First-principles data

* ordered Sn0.2Si0.8C [Imm2]: GFN1-xTB (tight binding) (remark: doubtful) orientationally averaged effective hole mass (harmonic average) 0.832 m_0
* ordered Sn0.125Si0.875 [P-43m], -1% equibiaxial strain in (001): MACE-MPA-0 (machine-learned potential) total energy per atom referenced to zero strain 1.684 meV atom⁻¹, average in-plane stress (tensile positive) -1.209 GPa
* HfCrAgS4 [P2/m], +1.6% strain applied along the [100] axis: DFT (LDA) (remark: doubtful: the k-mesh, or the interpolation on it, may be too coarse) magnetization M 0.42 μB per atom
* Pt2Mo [Immm], +2.4% equibiaxial strain in (001): MEAM (force field) V/N 15.3 Å3/atom; vs measured: unstrained Pt2Mo (Immm): volume 15.06 Å³/atom (diffraction)
* Ca3P4 [Fdd2]: DFT-PBE V/N 22.7 Å3/atom
* FeMnCr4B4 [P4/m]: DFT-PBEsol V/N 8.6 Å3/atom
* Cu3Co [I4/mmm]: DFT-PBEsol theoretical density 9.315 g/cm^3, ⟨dNN⟩ 2.494 Å, a-axis length 3.577 Å, cell length c 6.955 Å, avg. NN distance at the Co site (12 neighbors) 2.506 Å
* ordered PbHf0.5Ti0.5O3 [Pmm2]: DFT (LDA) (remark: doubtful) orientationally averaged effective hole mass (harmonic average) 0.544 m_0
* Al2ScYO6 [P2_1/c]: MACE-MPA-0 (machine-learned potential) formation energy -3.23 eV atom⁻¹
* ordered Cd0.8Hg0.2Se [P3m1], P3m1-ordered, unlike-pair fraction 20%: DFT-PBEsol V/N 28.4 Å3/atom
* Ru3Pt2Ni3 [P4mm]: rev-vdW-DF2 V/N 13.0 Å3/atom
* AuRb [Pm-3m], ε_biax = +2.25% in the (001) plane, all other strains zero: DFT-PBE relative permittivity εr (electronic contribution, averaged over directions) 5.024
* SnLi2F6 [P-31m]: DFT-PBE softest optical mode frequency at q = 0 (negative if unstable) 165.9 1/cm, relative permittivity εr (electronic contribution, averaged over directions) 2.238, direction-averaged n(0) 1.496, optical anisotropy Δn (ne − no) 0.004
* GaSc2Y3N6 [P3m1]: DFT-r2SCAN orientationally averaged effective hole mass (harmonic average) 0.546 m_0
* CsGaF4 [I-4m2]: DFT (LDA) formation energy -2.83 eV atom⁻¹
* Sc3BSn [Pm-3m]: DFT-PBE V/N 20.2 Å3/atom; vs measured: volume 19.10 Å³/atom (diffraction)
* ordered In0.125Ga0.375Al0.5N [Cm], +1% strain applied along the [001] axis: DFT-r2SCAN first-shell N bond distance (max.) 2.132 Å, mean transverse strain ε_trans -0.251 %
* CuGa2 [P4/mmm]: DFT-r2SCAN softest optical mode frequency at q = 0 (negative if unstable) 43.35 1/cm
* WMoN [I41md], -1% uniaxial strain along [110]: DFT-PBE V/N 12.1 Å3/atom
* WNbO4 [I-4m2], +2.25% strain applied along the [100] axis: DFT (LDA) cell length c 8.313 Å, theoretical density 8.632 g/cm^3, ⟨dNN⟩ 1.978 Å, shortest O nearest-neighbour distance 1.961 Å, first-shell O bond distance (max.) 2.124 Å, mean transverse strain ε_trans -0.230 %
* Ir2Au2Ga3Al3 [Pm]: DFT (LDA) a-axis length 5.179 Å, unit cell dimension b 4.230 Å, cell length c 7.352 Å, theoretical density 11.02 g/cm^3, ⟨dNN⟩ 2.509 Å, β (conventional cell) 91.45 °
* YSc2N3 [Immm]: DFT-r2SCAN calculated minimum direct band gap 0.931 eV
* ordered Sn0.25Ge0.75 [P3m1]: PET-OMAD-S (machine-learned potential) V/N 25.7 Å3/atom
* SnSi9 [I-4]: DFT-PBE polycrystalline transverse sound velocity 4.453 km s⁻¹, θD^el 526.0 K